DFT results

* trigonal SnFe5 (space group P-3m1): DFT (r2SCAN) DOS within ~0.4 eV of EF 0.528 states/eV per atom, spin polarization ratio near the Fermi energy -33.92 %, largest single-site spin moment (m_max) 2.720 Bohr magnetons
* monoclinic Ru2Mg2P (space group C2/m): DFT (LDA) DOS within ~0.4 eV of EF 0.361 states/eV per atom
* tetragonal Bi2La7SbN2 (space group I4/mmm), Si incorporated on the Bi sublattice, 1 in every 4 substituted: DFT (r2SCAN) DOS within ~0.4 eV of EF 0.710 states/eV per atom
* ZrTa4C3 (space group P63/mmc), Sn substituting for Ta (6-fold site), 4.17% Sn: DFT (r2SCAN) DOS within ~0.4 eV of EF 0.453 states/eV per atom
* orthorhombic NiCoTi2Si2 (space group Pmc21), neutral Ni on the Ti site (next to 4 Co, 2 Ni and 5 Si), 24-atom supercell: hybrid DFT (HSE06) (remark: doubtful: the average over energy may be far from the value at the Fermi level itself, and can even change the other way) DOS within ~0.4 eV of EF 0.448 states/eV per atom
* orthorhombic Os2LaB2 (space group Fddd): DFT-PBEsol DOS within ~0.4 eV of EF 0.447 states/eV per atom
* tetragonal AgCdY10 (space group I4/mmm): r2SCAN+SOC DOS within ~0.4 eV of EF 1.443 states/eV per atom, ΔE_mix vs. P4/mmm Y5Ag and P4/mmm Y5Cd 4.025 meV/atom
* monoclinic Ge6Si5C3 (space group Cm), N incorporated on the C sublattice (next to 4 Ge), 1 in every 6 substituted: DFT (LDA) DOS within ~0.4 eV of EF 0.112 states/eV per atom
* LaNb2Ni9 (space group C2/m): BEEF-vdW DOS within ~0.4 eV of EF 1.148 states/eV per atom
* tetragonal YC2 (space group I4/mmm), N substituting for C, 1 in 16: DFT (r2SCAN) DOS within ~0.4 eV of EF 0.242 states/eV per atom
* triclinic Ti3Se2S3Te (space group P1): vdW-DF-cx DOS within ~0.4 eV of EF 0.360 states/eV per atom
* trigonal Al3Cu8Ru (space group P3m1), neutral Cu vacancy (site 6 of 8), 36-atom supercell: BEEF-vdW DOS within ~0.4 eV of EF 0.382 states/eV per atom
* Heusler-type Mn3Si: PBEsol+SOC (remark: doubtful) DOS within ~0.4 eV of EF 0.966 states/eV per atom, largest single-site spin moment (m_max) 2.233 Bohr magnetons, max. abs. orbital moment on a single atom 0.015 Bohr magnetons [experiment: ordered moment = 1.72 μB (single crystal, for Mn, single-crystal neutron diffraction)]
* ScAs (space group P63/mmc): rSCAN DOS within ~0.4 eV of EF 0.129 states/eV per atom
* monoclinic NbTa4Hf3C8 (space group Cm), neutral Hf vacancy (site 3 of 3), 48-atom supercell: DFT (r2SCAN) DOS within ~0.4 eV of EF 0.241 states/eV per atom
* trigonal CuMgSi (space group P31m): AM05 DOS within ~0.4 eV of EF 0.380 states/eV per atom
* trigonal Ga2PtY3Mg3 (space group P31m): hybrid DFT (HSE06) DOS within ~0.4 eV of EF 0.578 states/eV per atom
* tetragonal ordered ScAs0.5Sb0.5 (space group P4/mmm): mBEEF DOS within ~0.4 eV of EF 0.135 states/eV per atom
* monoclinic MoWS2Te2 (space group P21/m): vdW-DF3-opt2 DOS within ~0.4 eV of EF 0.327 states/eV per atom
* half-Heusler NiTmSb: DFT (r2SCAN) DOS within ~0.4 eV of EF 1.687 states/eV per atom, spin polarization ratio near the Fermi energy -84.45 %, largest single-site spin moment (m_max) 1.652 Bohr magnetons
* hexagonal Sn5Mg (space group P-62m), neutral Sn vacancy (next to 2 Mg and 10 Sn), 36-atom supercell: HSE12s (remark: doubtful) DOS within ~0.4 eV of EF 0.451 states/eV per atom
* tetragonal GaAg3Te4 (space group I-42m): hybrid DFT (HSE06) DOS within ~0.4 eV of EF 0.529 states/eV per atom
* cubic SnSc3O (space group Pm-3m), H incorporated on the O sublattice, 1 in every 8 substituted: HSE03 DOS within ~0.4 eV of EF 0.738 states/eV per atom
* MgScAu (space group P-62m), Ag substituting for Au (next to 3 Mg and 6 Sc), 1 in 9: r2SCAN-L DOS within ~0.4 eV of EF 0.828 states/eV per atom
* tetragonal Ga10NiCoSc2 (space group P4/mmm), neutral Sc vacancy, 28-atom supercell: hybrid DFT (HSE06) DOS within ~0.4 eV of EF 0.267 states/eV per atom
* tetragonal Zn4PdCa2Si3 (space group P-4m2): WC DOS within ~0.4 eV of EF 0.314 states/eV per atom
* orthorhombic CoIr3Si2 (space group Pmc21), neutral Ir vacancy (next to 8 Ir and 5 Si), 24-atom supercell: hybrid DFT (HSE06) DOS within ~0.4 eV of EF 0.296 states/eV per atom, spin polarization ratio near the Fermi energy 8.51 %, net magnetic moment of the simulation cell (spin only) 7.501 Bohr magnetons, largest single-site spin moment (m_max) 2.173 Bohr magnetons
* monoclinic Si5C (space group P2/m), neutral Si vacancy (site 3 of 5), 24-atom supercell: GFN1-xTB (tight binding) DOS within ~0.4 eV of EF 0.270 states/eV per atom
* rhombohedral Ti3Ta2C5 (space group R-3m), neutral C vacancy (next to 3 Ta and 3 Ti), 40-atom supercell: hybrid DFT (HSE06) DOS within ~0.4 eV of EF 0.206 states/eV per atom
* rhombohedral FeV3Nb2 (space group R-3m), Zn incorporated on the Fe sublattice, 1 in every 4 substituted: SCAN+rVV10 DOS within ~0.4 eV of EF 0.935 states/eV per atom
* K3N (space group P63/mcm), O substituting for N, 1 in 6: DFT (r2SCAN) DOS within ~0.4 eV of EF 0.787 states/eV per atom
* triclinic Ir3Sc5 (space group P-1), Hf incorporated on the Sc sublattice (site 2 of 3), 1 in every 20 substituted: DFT-PBEsol DOS within ~0.4 eV of EF 0.778 states/eV per atom